First-principles data

Within isotropic Eliashberg theory in r²SCAN, Zr6ON (P-31c, #163) is found to have an isotropic Migdal–Eliashberg critical temperature of 0.0 K. Measurements on Li2CO3 (C2/c) find an optical gap of 7.5 eV (roughly, between 7.1 and 7.6 eV by the onset's assumed shape, at 295 K, by reflection electron energy loss spectroscopy). Within hybrid DFT (HSE06), monoclinic Li2CO3 is found to have a calculated E_g^dir of 7.23 eV. Within r²SCAN+U with independent particles and r²SCAN+U's gap, at long wavelengths, Na4Cu3FeO8 (R-3m) is found to have a long-wavelength birefringence in the independent-particle approximation of 0.511 and an independent-particle refractive index in the long-wavelength limit of 2.67. Ca4SbAsO (I4mm, #107) was studied in DFT (r2SCAN), where its E_f equals -1.91 eV atom⁻¹. Within DFT (r2SCAN), Y2In2Te (R-3m, #166) is found to have a net magnetization of 0.00 μB per atom. The (10-12) surface of Ba3(BO3)As (P6_3/mmc, #194) was studied in DFT (r2SCAN), where its IP equals 1.92 eV. Within DFT (r2SCAN), AgCd2GaO4 (I-42m, #121) is found to have a density of 6.52 g/cc, a formation energy with respect to competing phases of 80 meV/atom and an electronic density of states at the Fermi level N(E_F) of 0.01 per eV per atom. full-Heusler Co2CrAl was studied in DFT (r2SCAN), where its shear modulus μ equals 116 GPa and its Young's modulus E equals 295 GPa.